First-principles data

| formula | symmetry | case | method | remark | result | expt. |
|---|---|---|---|---|---|---|
| Ca2LaNbO6 | C2/m, #12 | - | r2SCANh | - | calculated minimum direct band gap 4.589 eV | - |
| Pt3Se4Te2 | Cm, #8 | at p = 6 GPa | r2SCAN+rVV10 | - | calculated electronic band gap 0.0 eV | - |
| AgPd4NiSn2 | Amm2, #38 | - | MACE-MPA-0 (machine-learned potential) | without LO-TO splitting | highest-frequency Γ mode without LO–TO splitting 179 cm⁻¹ | - |
| NiWO4 | P2/c, #13 | spin-parallel state | PBEsol+U | doubtful: the cell isn't fully relaxed | calculated electronic band gap 2.4 eV | NiWO4 (P2/c): optical gap 3.0 eV (from a Tauc plot that assumes an indirect gap, at room temperature, by optical absorption, on a platelet of compacted powder) |
| Fe7Ni3 | C2/m, #12 | +2% strain along [001], no Poisson relaxation | HSE06 hybrid DFT | - | average DOS within approximately ±0.2 eV of the Fermi level 0.350 states/eV per atom; spin polarization near EF -41.64 %; largest single-site spin moment (m_max) 3.214 Bohr magnetons | - |
| MoPtTe4 | P-6m2, #187 | - | r2SCAN+rVV10 | - | average DOS within approximately ±0.2 eV of the Fermi level 0.439 states/eV per atom | - |
| ordered Mg0.25Zn0.75S0.5Se0.5 | R3m, #160 | - | SevenNet-l3i5 (machine-learned potential) | - | compression modulus 60 GPa | - |
| Eu2Pt6Si | C2/m, #12 | - | r2SCAN meta-GGA | - | mean atomic volume 18 A^3/atom | - |
| PtPdV6Si4 | Pm | -2% uniaxial strain along [010] | PET-OMat-S (machine-learned potential) | - | energy relative to the unstrained structure 1.986 meV per atom; applied uniaxial stress (σ > 0 for tension) -2.083 GPa | - |
| Ba3SrAu2O | C2/m, #12 | - | vdW-DF-cx | - | average DOS within approximately ±0.2 eV of the Fermi level 0.748 states/eV per atom | - |
| BaBF5 | Pmn21, #31 | (001) biaxial strain, ε∥ = +1.5%, ε⊥ = 0 | r2SCAN meta-GGA | - | effective mass of electrons 0.59 m_0 | - |
| BaGa2Se4 | Cccm, #66 | - | DD-r2SCANH | - | calculated minimum direct band gap 3.386 eV | - |
| La3Cu2Sn4 | C2/m | on the lattice of La3Au2Sn4 | HSEsol+SOC | - | calculated electronic band gap 0.0 eV | - |
| vacancy-ordered double perovskite Cs2TeBr6 | - | uniaxial strain ∥ [001]: +1.5% | DFT (PBEsol) | - | effective mass of electrons 0.40 m_0 | - |
| AgCuAl2Se4 | Pmm2, #25 | - | PET-OMAD-S (machine-learned potential) | - | energy relative to the I-42m ordering -1.045 meV per atom | - |
| ordered MoPtSe2.5Te1.5 | Pm, #6 | at the lattice parameters of Hf2Pt2Se5Te3 | rev-vdW-DF2 | - | calculated electronic band gap 0.0 eV | - |
| Zr3Pt2Si4 | C2/m, #12 | +0.75% biaxial strain parallel to (010) | PET-OMat-S (machine-learned potential) | - | energy relative to the unstrained structure 1.085 meV per atom; average in-plane stress (σxx + σyy)/2 (tensile > 0) 1.377 GPa | - |
| Rb2UO4 | I4/mmm, #139 | - | rVV10+U | - | reciprocal of the direction-averaged inverse hole effective mass 3.570 m_0 | - |
| KRhF6 | R-3, #148 | -2% biaxial strain parallel to (10-10) | HSE06 hybrid DFT | doubtful: the cells may differ in a second way, such as a distortion that only some of them made, so their differences needn't come from the stated change | calculated electronic band gap 1.9 eV | - |
| TiS2 | - | 2D form, both in-plane lattice constants changed by +2% | DFT (PBEsol) | - | energy relative to the unstrained structure 7.373 meV per atom; avg. in-plane σ2D (tension > 0) 1.745 N/m | - |
| TaTiSi4 | P2/c | -1.5% biaxial strain in the (100) plane | PET-OMat-S (machine-learned potential) | - | mean atomic volume 14 A^3/atom | - |
| Ru4Ni5 | I4/mmm | on the lattice of Ru4Ir5 | DFT-LDA | - | total magnetic moment per atom 0.0 μB/atom | - |
| Ti3Bi2Sb | Cmcm, #63 | at the lattice parameters of Hf3Bi2Sb | HSE12s | - | calculated electronic band gap 0.0 eV | - |
| ordered Hf0.5Ti0.5CrN | Pm, #6 | - | SCAN | doubtful: it includes the strain energy of another functional's geometry | enthalpy of formation -0.9 eV per atom | - |
| ordered TaIr6Al0.5Ga0.5 | I4/mmm, #139 | at the lattice parameters of Ta2Co12AlGa | DFT (PBEsol) | - | average nearest-neighbor distance ⟨dNN⟩ 2.490 Å; average distance from the Ir site to its 12 nearest neighbors 2.519 Å | - |
| HfPd3 | Pm-3m, #221 | - | r2SCAN+SOC | - | calculated electronic band gap 0.0 eV | - |
| CaMgTi4O8 | Amm2 | - | r2SCAN+D3(BJ) | - | mean atomic volume 10 A^3/atom | - |
| ZrMnO4 | P21/c, #14 | - | r2SCAN meta-GGA | doubtful | calculated minimum direct band gap 1.329 eV | - |
| Ni3PtAg5 | Imm2, #44 | ferromagnetic | vdW-DF-C09 | - | average DOS within approximately ±0.4 eV of the Fermi level 1.020 states/eV per atom; spin polarization near EF -31.63 %; largest single-site spin moment (m_max) 0.375 Bohr magnetons | - |
| BaCrO4 | I41/a, #88 | - | CHGNet 0.3.0 (machine-learned potential) | - | mean atomic volume 17 A^3/atom | BaCrO4 (Pnma): volume 15.38 Å³/atom (diffraction) |
| La3ScAl5Ga6 | F222, #22 | - | MACE-MPA-0 (machine-learned potential) | - | mean atomic volume 21 A^3/atom | - |
| Ag5Au2 | I4/mmm, #139 | +2% biaxial strain parallel to (100) | r2SCAN meta-GGA | - | unit-cell edge length c 29.80 Å; theoretical density 12.45 g/cc; average nearest-neighbor distance ⟨dNN⟩ 2.840 Å; distance from gold to the closest atom in its first coordination shell 2.840 Å; longest Au bond length in the first coordination shell 2.985 Å; lattice strain perpendicular to the (100) planes -1.459 % | - |